DFT results

1. intermetallic AuSn₂ in Fm3̄m, #225: HISS volume per atom 25.1 Å^3/atom; vs experiment: AuSn2 (Pbca): volume = 23.72 Å³/atom (diffraction)
2. GaP (gallium(III) phosphide) in P6̄m2, #187: GFN1-xTB (tight binding) volume per atom 19.5 Å^3/atom; vs experiment: GaP (F-43m): volume = 20.24 Å³/atom (diffraction)
3. Ge3Si2C in I-4m2: r²SCAN volume per atom 18.0 Å^3/atom
4. Zn₃S₂Se in R3m, #160: MACE-MPA-0 (machine-learned potential) volume per atom 21.4 Å^3/atom
5. cesium magnesium arsenide (CsMg₄As₃) in P4/mmm, #123: PBEsol+D3(BJ) volume per atom 24.9 Å^3/atom
6. HfPdCuIn in F-43m: r²SCAN-L volume per atom 17.0 Å^3/atom
7. Ga₅B₃Sb₈ in R3m, #160: r²SCAN volume per atom 24.7 Å^3/atom
8. Pb5Si2C in P3m1: GGA-PBEsol volume per atom 26.1 Å^3/atom